DFT results

| Crystal | Space group | Case | Theory | Result | expt. |
|---|---|---|---|---|---|
| cubic Fr2TeCl6 | Fm-3m | +1.6% biaxial strain in the (110) plane | HSE06 | ρ_calc 3.979 g/cm^3; average nearest-neighbor distance ⟨dNN⟩ 2.824 Å; shortest Te–X distance (X in the first shell) 2.540 Å; maximum distance from Te to its first-shell neighbors 2.544 Å | - |
| tetragonal AlCu2 | I4/mmm | on the lattice of Ni2Al | LAK | density of states within about 0.2 eV of the Fermi energy 0.222 states/eV per atom; average Fermi velocity 11.71 10⁵ m/s | - |
| orthorhombic Ti6TaZr | Amm2 | - | HSE06 | density of states within about 0.2 eV of the Fermi energy 0.612 states/eV per atom | - |
| Sc8C2N2Se3S | C2/m | -4.5% biaxial strain in the (001) plane, other dimensions held | PBEsol | density of states within about 0.4 eV of the Fermi energy 0.246 states/eV per atom; E_strained − E_unstrained 69.84 meV atom⁻¹; ⟨σ∥⟩ (tension positive) -17.82 GPa | - |
| monoclinic CoAl7MoNb2 | Cm | - | PBEsol | frequency of the lowest Γ-point optical mode (negative values denote imaginary frequencies) 102.6 cm⁻¹ | - |
| cubic triiron aluminide (Fe3Al) | Fm-3m | -1% biaxial strain in the (111) plane | SCAN+rVV10 | density of states within about 0.2 eV of the Fermi energy 0.964 states/eV per atom; average Fermi velocity 2.883 10⁵ m/s; spin polarisation near the Fermi level -62.88 %; maximum local spin moment 2.512 μB | unstrained Fe3Al (Fm-3m): ordered moment 1.5 μB (for Fe) |
| trigonal LaCu2NaAs2 | P-3m1 | - | PET-OMAD-S (machine-learned potential) | mean atomic volume 20.1 Å³ per atom | - |
| tetragonal Ni8B3C | P422 | +1.2% biaxial strain in the (110) plane | HSE06 | density of states within about 0.4 eV of the Fermi energy 0.359 states/eV per atom; E_strained − E_unstrained 3.047 meV atom⁻¹; ⟨σ∥⟩ (tension positive) 4.792 GPa | - |
| tetragonal CdCaSr4 | P4/mmm | - | HSE06 | compression modulus 15 GPa | - |
| ScBi3Sb2Te9 | P3m1 | +1% uniaxial strain along [11-20], other dimensions held | HSE06+D3 | theoretical Eg 0.64 eV | - |
| SeOCl2 | P21/m | - | HSE12 | theoretical Eg 4.79 eV | - |
| hexagonal IrZr6Se2 | P-62m | - | SevenNet-l3i5 (machine-learned potential) | second-order elastic constant C44 51.94 GPa; Poisson's ratio (Hill) 0.370; longitudinal acoustic velocity (polycrystalline average) 4.524 km/s; transverse sound velocity vt of the polycrystalline aggregate 2.055 km/s; Debye characteristic temperature from elastic data 252.9 K | - |